DFT results

With PW91, we obtain for cubic AuS [Fm-3m] a computed E_gap of 0.00 eV.

With revPBE, we obtain for In2GeSiO7 [Cm] (+2% uniaxial strain along [010]) a computed E_gap of 2.61 eV.

With HSE06@PBE, we obtain for Cs2Sn2Cl3Br3 [P4mm] (+0.8% biaxial strain in the (110) plane) a computed E_gap of 1.22 eV. As measured, unstrained CsSnCl1.5Br1.5 (alloy, Pm-3m) has a band gap of 2.26 eV (diffuse reflectance).

With HSE06@PBE, we obtain for LaLuO3 [Pnma] (remark: doubtful: the result may have an error that comes from the set-up or the analysis) a computed E_gap of 7.52 eV. Measurements on it find an optical gap of 5.6 eV (perovskite).

Calculations on trigonal GeSi₇C₈ [P3m1] with DFT (PBE) yield a computed E_gap of 1.52 eV.

Calculations on rhombohedral SnSi₆Ge₇ [R3m] (under uniaxial strain of +2% in the [0001] direction) with DFT (PBEsol) yield a computed E_gap of 0.00 eV.

Calculations on monoclinic PdNiSi₂ [P2₁] with DFT (PBEsol) yield a computed E_gap of 0.00 eV.

With r2SCAN meta-GGA, we obtain for a sheet of LiBiCl4 a computed E_gap of 3.28 eV.

With DFT (PBE), we obtain for orthorhombic GeSiO₄ [Cmmm] (+1.6% (001) biaxial strain, out-of-plane dimension fixed) a computed E_gap of 2.37 eV.

With DFT-LDA, we obtain for cubic SnGe₇ [P-43m] a computed E_gap of 0.00 eV. In experiments on SnGe7 (alloy, Fd-3m), the band gap is 0.44 eV (film, 295 K, micro-photoluminescence peak of the direct band-edge emission).

Calculations on hexagonal SiO₂ [P6₂22] (+2.4% equibiaxial strain in (0001)) with HSE06@PBE yield a computed E_gap of 7.37 eV. In experiments on unstrained SiO2 (phase not stated), the band gap is 8.95 eV.

Calculations on orthorhombic Pb₂GeSi [C222] with DFT-LDA yield a computed E_gap of 0.00 eV.

Calculations on cubic ZnN₂O₆ [Pa-3] with RPBE yield a computed E_gap of 3.44 eV.

With DFT-LDA, we obtain for a sheet of InNbS3 (+1.5% biaxial strain in its plane) a computed E_gap of 0.00 eV.

Calculations on ZrSe2 [P-3m1] with LAK yield a computed E_gap of 0.42 eV. As measured, ZrSe2 (P-3m1) has an optical gap of 1.2 eV (C6 (CdI2 type), 298 K).

Calculations on orthorhombic AlB₅N₃P₃ [Amm2] (pressure: 1.5 GPa) with GFN1-xTB (tight binding) yield a computed E_gap of 0.00 eV.